DFT results

Q: What does PBE0 give for ordered Hg₀.₅Zn₀.₅Se₀.₅Te₀.₅ (P3m1)?
A: The calculated bandgap is 1.12 eV.

Task: estimate the DFT-HSE06 result for 2H-ScCuO₂.
Answer: calculated bandgap 3.78 eV
As measured, ScCuO2 (3-layer polytype, R-3m) has an optical gap of 3.88 eV (powder, UV-vis absorption spectra).

Q: What does optB88-vdW give for a 2D sheet of InS (two layers, parallel, S over S)?
A: The calculated bandgap is 1.24 eV.

Task: estimate the DFT-PBE result for PdRu (R3̄m) (1 + 1 superlattice).
Answer: calculated bandgap 0.00 eV

Q: What does DFT (LDA) give for Cd₂SeSO₈ (C2/m) (2 + 2 superlattice)?
A: The calculated bandgap is 1.79 eV.

Task: estimate the DFT (LDA) result for ordered LiTa₀.₅Nb₀.₅O₃ (R3).
Answer: calculated bandgap 3.55 eV

Task: estimate the GW (G0W0@PBEsol) result for AlGaScBP₄ (Pm) (1 + 1 superlattice).
Answer: calculated bandgap 1.13 eV

Q: What does HSE06@PBE give for ZnSiS3 (Cc)?
A: The calculated bandgap is 3.56 eV.

Task: estimate the HSE06@PBE result for ordered Hf₀.₅Zr₀.₅Ge₀.₅Si₀.₅O₄ (I4̄) (1 + 1 superlattice).
Answer: calculated bandgap 6.43 eV

Task: estimate the HSE06@PBE result for ordered K₀.₅Li₀.₅TaO₃ (R3).
Answer: calculated bandgap 4.73 eV

Task: estimate the DFT-r2SCAN result for a 2D sheet of GaSb (two layers, turned 180°, Sb over Sb).
Answer: calculated bandgap 0.00 eV

Task: estimate the r2SCAN+rVV10 result for a 2D sheet of BN (two layers, parallel, N over N).
Answer: calculated bandgap 4.72 eV

Task: estimate the HSE06@PBE result for ordered Cd₀.₅Zn₀.₅Se₀.₅Te₀.₂₅S₀.₂₅ (P3m1) (1 + 1 superlattice).
Answer: calculated bandgap 1.24 eV

Task: estimate the rVV10 result for a sheet of C (two layers, parallel, C over C).
Answer: calculated bandgap 0.00 eV

Q: What does HSE03 give for a 2D sheet of Sc₂SeTe₂ (two layers, parallel, Te over Sc)?
A: The calculated bandgap is 0.98 eV.

Task: estimate the DFT (LDA) result for ordered In₀.₇₅Ga₀.₂₅Te₀.₂₅Se₀.₂₅S₀.₅ (P3m1) (2 + 2 superlattice).
Answer: calculated bandgap 0.00 eV

Task: estimate the HSE06@PBE result for CsLaHf2O6 (Amm2).
Answer: calculated bandgap 5.34 eV

Task: estimate the DFT-HSE06 result for a 2D sheet of WSSe (two layers, turned 180°, Se over S).
Answer: calculated bandgap 1.72 eV

Task: estimate the DFT (LDA) result for ordered ZnSe₀.₅S₀.₅ (Cm).
Answer: calculated bandgap 1.57 eV

Task: estimate the DFT-PBE result for ordered Zr₀.₅Ti₀.₅SiN₂O (P1) (2 + 2 superlattice).
Answer: calculated bandgap 2.47 eV

Q: What does DFT (LDA) give for TaWC2 (P3m1)?
A: The calculated bandgap is 0.00 eV.

Q: What does DFT-PBEsol give for VTi₂ZrGe₄ (Pmmm)?
A: The calculated bandgap is 0.00 eV.

Task: estimate the PBE+SOC result for Pd₄LaSrGe₄ (P4/mmm) (1 + 1 superlattice).
Answer: calculated bandgap 0.00 eV

Q: What does GLLB-SC give for a sheet of MoSe2 (two layers, turned 180°, Se over a hollow)?
A: The calculated bandgap is 1.79 eV.

Task: estimate the HSE06@PBE result for a sheet of InGaTe2 (two layers, parallel, Te over a hollow).
Answer: calculated bandgap 1.35 eV

Q: What does LDA (VWN) give for a sheet of GeSc2Se2Te2?
A: The calculated bandgap is 0.17 eV.

Task: estimate the DFT-HSE06 result for a 2D sheet of GeSb₂Se₄.
Answer: calculated bandgap 0.41 eV

Task: estimate the TPSS result for Zr2TaNbN4 (P21/m) (2 + 2 superlattice).
Answer: calculated bandgap 0.00 eV

Q: What does PBE+D3(BJ) give for a 2D sheet of CaCl₂ (two layers, parallel, Cl over Ca)?
A: The calculated bandgap is 5.49 eV.

Task: estimate the GW (G0W0@PBEsol) result for SiSe₂ (Ibam).
Answer: calculated bandgap 2.76 eV
In experiments on SiSe2 (phase not stated), the band gap is 2.4 eV.

Task: estimate the DFT-PBEsol result for SnTiHf₂C₂O₂ (Pm) (2 + 2 superlattice).
Answer: calculated bandgap 0.00 eV

Q: What does LDA+U give for VCsBr₃ (P6₃/mmc) (remark: not the ground state)?
A: The calculated bandgap is 2.68 eV.